Calculated properties

r2SCAN gives CaLa2Ag3 (P4/mmm) a hyperbolic bandwidth of 0.00 eV and an average interband contribution to Im(ε) in the 800–2500 nm range of 29.

r2SCAN+rVV10 shifted to the HSE06 gap predicts that BaTeS3 (Pnma) has an energy at which direct absorption first reaches 1 per micrometre of 3.02 eV, a calculated absorption onset relative to the band gap of 0.34 eV, an energy at which direct absorption first reaches 10 per micrometre of 3.20 eV, a direct absorption coefficient at 589 nm of 0.00 per μm and an ideal solar cell efficiency for a 0.5 μm thick absorber with direct absorption only of 3.9 %.

r2SCAN predicts that NaLiZn2H6 (C2/c) has a hole effective mass along the b axis of 1.1 m_e, a hole effective mass at 13° from [10−1] of 1.8 m_e and a hole effective mass at 22° from [101] of 2.8 m_e.

r2SCAN gives Mg6NiAg5 (Immm) a bulk modulus K of 74 GPa.

r2SCAN predicts that Ti2MoC2 (C2/m) has a shear modulus G of 98.8 GPa, an E-modulus of 254 GPa, a Poisson's ratio of 0.28, a D_calc of 6.06 g/cm^3, a K of 180 GPa and an A^U of 1.1.

r2SCAN+rVV10 gives C6H16MgO8 (P21/c) a B/G of 3.36, a longitudinal sound velocity of 5.01 km/s, a v_t of 2.31 km/s, an average sound velocity of 2.60 km/s, a T_Debye of 382 K and a κ_ph,min of 1.3 W m-1 K-1.

r2SCAN predicts that ZrMnNi (Imma) has a calculated E_g of 0.00 eV.

r2SCAN predicts that Mg2Ir (I4/mcm) has a reflectance at 450 nm of 38 %, a reflectance at 550 nm of 42 %, a reflectance at 633 nm of 48 % and a reflectance at 650 nm of 48 %.

r2SCAN gives LaNi3Ga2 (P6/mmm) a shear modulus G of 48.2 GPa, an E-modulus of 128 GPa, a Poisson's ratio of 0.33, a D_calc of 8.10 g/cm^3, a K of 124 GPa and an A^U of 0.03.

r2SCAN predicts that Ti2Co3Ge (P63/mmc) has a ΔH_f of -0.35 eV atom⁻¹.

r2SCAN predicts that CaSO4 (Pmn21) has a cell volume per atom of 12.8 Å3/atom. In experiments on CaSO4 (Cmcm), the volume is 12.73 Å³/atom (diffraction).

r2SCAN predicts that MgCr6Ge6 (Amm2) has a magnetic moment of 0.00 μB per atom.